Computed values

1. C49 HfSi2 (Cmcm): LDA density of states within about 0.2 eV of the Fermi level 0.214 states/eV per atom, energy relative to the Fddd structure -58.06 meV/atom
2. Fe (Fm-3m): WC (remark: doubtful) density of states within about 0.2 eV of the Fermi level 1.605 states/eV per atom, mean Fermi velocity 3.784 10⁵ m/s
3. As2OTe2 (P4/nmm): r²SCAN+rVV10 (remark: doubtful) density of states within about 0.2 eV of the Fermi level 0.132 states/eV per atom
4. BiFeLa2O6 (P-6m2): PBE density of states within about 0.2 eV of the Fermi level 0.295 states/eV per atom, spin polarisation near the Fermi level 0.72 %, largest spin moment on one atom 3.438 μB
5. SnGeSe4 (Cmmm): PBEsol density of states within about 0.2 eV of the Fermi level 0.392 states/eV per atom
6. NTc (P6_3/mmc): PBE density of states within about 0.2 eV of the Fermi level 0.653 states/eV per atom, mean Fermi velocity 5.425 10⁵ m/s
7. InZn3 (I4/mmm): PBE density of states within about 0.2 eV of the Fermi level 0.304 states/eV per atom, mean Fermi velocity 15.07 10⁵ m/s
8. Ru2GeSi (P4/mmm): PBEsol density of states within about 0.2 eV of the Fermi level 0.170 states/eV per atom, mean Fermi velocity 8.094 10⁵ m/s
9. Mo2ReS3Se3, ultrathin sheet, biaxial in-plane strain ε = -0.75%: LDA+SOC (remark: doubtful: the average over energy may be far from the value at the Fermi level itself, and can even change the other way) density of states within about 0.2 eV of the Fermi level 0.593 states/eV per atom
10. B2CrZr2 (P4/mbm), ISPIN = 1: PBE density of states within about 0.2 eV of the Fermi level 0.720 states/eV per atom, energy relative to the ferromagnetic start 13.47 meV per Cr atom
11. ScCu2 (I4/mmm), at 15 GPa: RPBE density of states within about 0.2 eV of the Fermi level 0.370 states/eV per atom, mean Fermi velocity 5.123 10⁵ m/s
12. Ni3PdSi4 (Pm), +2% uniaxial deformation along [001], cell otherwise fixed: PBEsol (remark: doubtful: the k-mesh, or the interpolation on it, may be too coarse) density of states within about 0.2 eV of the Fermi level 0.308 states/eV per atom
13. Se2V (P-3m1): TPSS density of states within about 0.2 eV of the Fermi level 0.518 states/eV per atom, mean Fermi velocity 3.579 10⁵ m/s, spin polarisation near the Fermi level -1.76 %, largest spin moment on one atom 0.688 μB
14. Nb3TiN4 (P-6m2), -1% biaxial strain in the (0001) plane: PBE density of states within about 0.2 eV of the Fermi level 0.343 states/eV per atom, energy relative to the unstrained cell 4.852 meV/atom, mean in-plane stress, positive in tension -7.199 GPa
15. TaNbC2 (P-6m2), at 5 GPa, started as P3m1: PBE density of states within about 0.2 eV of the Fermi level 0.447 states/eV per atom, mean Fermi velocity 5.917 10⁵ m/s, enthalpy relative to the P-6m2 structure 2.58 meV/atom
16. HfIrSi4Ti2 (Pm), +1.5% (001) biaxial strain: PBE density of states within about 0.2 eV of the Fermi level 0.490 states/eV per atom
17. SnPtTe4 (P2/m), -2% uniaxial strain along [010]: PBE+D3(BJ) density of states within about 0.2 eV of the Fermi level 0.374 states/eV per atom, energy relative to the unstrained cell 2.725 meV/atom, uniaxial stress, positive in tension -1.522 GPa
18. GePt (F-43m): PBEsol density of states within about 0.2 eV of the Fermi level 0.424 states/eV per atom, mean Fermi velocity 9.429 10⁵ m/s, elastic constant C11 114.1 GPa, elastic constant C12 115.6 GPa, elastic constant C44 -4.09 GPa
19. auricupride (AuCu3): PW91 density of states within about 0.2 eV of the Fermi level 0.262 states/eV per atom
20. N3VW2 (Amm2): PBE density of states within about 0.2 eV of the Fermi level 0.516 states/eV per atom
21. FePd (R-3m): PBE density of states within about 0.2 eV of the Fermi level 0.920 states/eV per atom, mean Fermi velocity 3.674 10⁵ m/s, spin polarisation near the Fermi level -69.31 %, largest spin moment on one atom 2.913 μB; vs observed: FePd (P4/mmm): ordered moment 3.01 μB (powder, for Fe, neutron diffraction at room temperature)
22. Ga3N4Y (Pmmm), same cell size and shape as YIn3N4: MS2 (remark: doubtful) density of states within about 0.2 eV of the Fermi level 0.129 states/eV per atom
23. AuIn2Bi2 (I4mm): LDA density of states within about 0.2 eV of the Fermi level 0.529 states/eV per atom
24. Cu2NCl (P3m1): PBEsol density of states within about 0.2 eV of the Fermi level 0.932 states/eV per atom, mean Fermi velocity 2.211 10⁵ m/s, spin polarisation near the Fermi level -24.00 %, largest spin moment on one atom 0.196 μB